First-principles data

Measurements on Cd0.5Zn0.5S0.5Se0.5 (wurtzite, P63mc) find a band gap of 2.45 eV (film, 300 K, optical transmission). At the HSE06@PBE level, CdZnSSe (space group Pmc21) shows a calculated smallest valence-to-conduction band gap at the same k-point of 1.927 eV. Experiment gives MgO2Zn (alloy, P63mc) a band gap of 4.5 eV (film). According to PBE+D3, the MgO2Zn (10-10) surface (space group #166) (5.3 Å film) has a calculated smallest valence-to-conduction band gap at the same k-point of 1.080 eV. According to GGA-PBEsol, the GaIn3Te4 (100) surface (space group #121) (8.3 Å film) has a calculated smallest valence-to-conduction band gap at the same k-point of 0.569 eV. At the DFT-LDA level, Mo2SSe3 (space group #8) shows a calculated smallest valence-to-conduction band gap at the same k-point of 1.230 eV.